Compound	Space group	Case	Functional	Remark	Result	expt.
Bi2InS4I	C2/m	+1.5% biaxial strain in the (001) plane	HSE06	-	calculated smallest valence-to-conduction band gap at the same k-point 2.083 eV	-
MgTiIrAl	#216	-	B1WC	-	calculated smallest valence-to-conduction band gap at the same k-point 2.106 eV; G_Hill 84.86 GPa; VRH-averaged elastic modulus E 218.1 GPa; single-crystal elastic constant C11 228.1 GPa; single-crystal elastic constant C12 139.9 GPa; single-crystal elastic constant C44 131.3 GPa	-
Pb5ZnSeTe5	P3m1	-	vdW-DF2	-	calculated smallest valence-to-conduction band gap at the same k-point 0.761 eV	-
CsPbInBr5Cl	#1	-	HSE06	-	calculated smallest valence-to-conduction band gap at the same k-point 3.908 eV	-
GaAl3BP5	#160	-	HSE06	-	calculated smallest valence-to-conduction band gap at the same k-point 1.853 eV	-
Cs3RbNa2BiAs	#156	-	HSE06	-	calculated smallest valence-to-conduction band gap at the same k-point 0.549 eV	-
ordered Sc0.5In0.5N	#166	keeping the YScN2 lattice	HSE06	-	calculated smallest valence-to-conduction band gap at the same k-point 2.861 eV	-
ZrV3O6	R-3	-	HSE06	doubtful: the run may have ended in a false, metastable or unconverged electronic or spin state	calculated smallest valence-to-conduction band gap at the same k-point 2.361 eV	-
SeO3	#40	-	HSE06+D3	-	calculated smallest valence-to-conduction band gap at the same k-point 4.280 eV; orientationally averaged effective hole mass (harmonic average) 2.687 m₀	-
Tl2Ni3Se4	#69	under +2.4% shear between [010] and [100]	r2SCAN	-	calculated smallest valence-to-conduction band gap at the same k-point 0.304 eV	-
C16H14IN3Se2	#1	-	HSE06+D3(BJ)	-	calculated smallest valence-to-conduction band gap at the same k-point 3.618 eV	-
Al7PSb6	#119	-	AM05	-	calculated smallest valence-to-conduction band gap at the same k-point 0.876 eV	-
Sr2ScIn3O8	#166	-	mTASK	-	calculated smallest valence-to-conduction band gap at the same k-point 4.146 eV	-
Ga8As7Sb	I-42m	-	TASK	-	calculated smallest valence-to-conduction band gap at the same k-point 1.272 eV	-
Ba2ZnO3	Immm	+2% uniaxial strain along [100], other dimensions held	HSE06	-	calculated smallest valence-to-conduction band gap at the same k-point 2.158 eV; orientationally averaged effective hole mass (harmonic average) 1.538 m₀; strain energy 2.334 meV/atom; uniaxial stress (tension positive) 2.340 GPa	-
scheelite-type ScVO4	#88	+1% (001) biaxial strain, out-of-plane dimension fixed	PBEsol	-	calculated smallest valence-to-conduction band gap at the same k-point 2.367 eV	unstrained ScVO4 (I41/amd): optical gap = 3.49 eV (77 K, lowest band of the luminescence excitation spectrum)